Calculated properties

According to GGA-PBE, the (110) surface of RuIr in P4/mmm (11.4 Å film) has a work function of 5.2 eV.
At the GGA-PBEsol level, a (110) slab of Cu (around 9 Å in thickness) shows a work function of 4.5 eV.
According to PBE+D3(BJ), a (100) film of SrSnP (about 9 Å thick (on the ordered crystal's own axes), with Sb for the outermost Sn) has a work function of 3.6 eV.
According to GGA-PBEsol, the (11-20) hexagonal Cu2 La1 surface in P6/mmm, no. 191 (film 6.4 angstroms in thickness) has a work function of 3.4 eV.
According to GGA-PBEsol, the (100) monoclinic Co1 Ni2 Pt1 Si4 surface in P2_1/m, no. 11 (film 7.7 angstroms in thickness) has a work function of 5.1 eV.
According to GGA-PBEsol, Se substituting for Cl in a sheet of ZrNCl (1 in 8) (remark: doubtful) has a work function of 6.5 eV.
According to LDA, an ultrathin sheet of trigonal Ge2 P2 Te1 in P-3m1, no. 164 (layer count 2) has a work function of 5.1 eV.
According to r²SCAN, a sheet of WMoTe4 in Pmn21 (1 layer) has a work function of 4.5 eV.
At the LDA level, the (001) surface of Cu5Zn2 in C2/m (5.8 Å film) shows a work function of 4.7 eV.
At the rev-vdW-DF2 level, a (001) slab of Au1 Sn4 (roughly 10 Å in thickness, outermost Sn sites occupied by Ga) shows a work function of 4.2 eV.
According to LDA, an ultrathin sheet of trigonal Cl1 Hf1 Sb1 in P3m1, no. 156 (layer count 3) (remark: doubtful) has a work function of 4.2 eV.
At the r²SCAN level, the (11-20) hexagonal Al1 C1 Nb1 Ti1 surface in P-6m2, no. 187 (film 4.6 angstroms in thickness) shows a work function of 3.7 eV.
According to rev-vdW-DF2, the (001) FeB-type TiSi surface (film 5.0 angstroms in thickness) has a work function of 4.5 eV.
According to BLYP, the (10-10) surface of VNbC2 in R-3m (3.5 Å film) has a work function of 3.5 eV.
According to GGA-PBEsol, the (110) surface of CrRuCuIn in P4mm (4.5 Å film) (remark: not the ground state; doubtful: the cells may differ in a second way, such as a distortion that only some of them made, so their differences needn't come from the stated change) has a work function of 4.5 eV.
At the LDA level, a sheet of graphite (C) in P63/mmc (3 layers) (remark: doubtful) shows a work function of 4.5 eV. Experimentally, C (graphene, P63/mmc) has a work function of 4.6 eV (monolayer).
According to GGA-PBEsol, the (11-20) hexagonal Ag1 Ni1 surface in P-6m2, no. 187 (film 4.0 angstroms in thickness) has a work function of 4.5 eV.
According to r²SCAN, the (001) surface of Ru2Rh in C2/m (18.4 Å film) has a work function of 4.9 eV.
At the GGA-PBE level, the (010) orthorhombic Nb2 S5 surface in Pmmn, no. 59 (film 7.5 angstroms in thickness) shows a work function of 5.5 eV.
According to GGA-PBEsol, the (001) rock-salt LaSb surface (film 12.9 angstroms in thickness) has a work function of 3.9 eV.
At the GGA-PBE level, a (110) slab of Hf1 Pd2 (roughly 10 Å in thickness, outermost Pd sites occupied by Mg) shows a work function of 3.9 eV.
At the GGA-PBE level, a sheet of TiSnS2Se2 (remark: doubtful) shows a work function of 6.0 eV.
At the GGA-PBEsol level, the (10-10) hexagonal Ge1 Te1 surface in P6_3/mmc, no. 194 (film 18.4 angstroms in thickness) shows a work function of 4.4 eV. When Ge1 Te1 (R3m) is measured, the work function is 4.8 eV (2e+20 carriers per cm³, p-type, from Al-Al2O3-Ge1 Te1 junction, tunnelling).
According to LDA, the (100) orthorhombic Nb1 W1 surface in Cmmm, no. 65 (film 9.6 angstroms in thickness) has a work function of 4.2 eV.
According to LDA, an ultrathin sheet of monoclinic Re1 S2 Te2 W1 in Pm, no. 6 (layer count 2) (remark: doubtful) has a work function of 4.1 eV.
At the rev-vdW-DF2 level, the (010) surface of TaNb2N3 in Amm2 (5.9 Å film) shows a work function of 4.5 eV.
At the r²SCAN level, the (10-11) t-Te surface (film 5.3 angstroms in thickness) shows a work function of 5.2 eV. In the lab, Te (P3121) shows a work function of 4.7 eV (polycrystal, preferred literature value).
At the optB88-vdW level, an ultrathin sheet of 1T-TiSe2 (layer count 5) (remark: doubtful) shows a work function of 5.6 eV.
According to WC, a (100) slab of Ag1 Al3 (approximately 10 Å thick, {111} in cubic notation) has a work function of 4.1 eV.
According to LDA, the (100) monoclinic C6 Ta5 V1 surface in C2/m, no. 12 (film 6.6 angstroms in thickness) has a work function of 3.8 eV.
At the GGA-PBEsol level, the (100) orthorhombic Ge2 Th1 surface in Cmmm, no. 65 (film 8.0 angstroms in thickness) shows a work function of 4.0 eV.
According to rSCAN, the (001) orthorhombic Ba1 Si1 surface in Cmcm, no. 63 (film 16.4 angstroms in thickness) has a work function of 2.5 eV.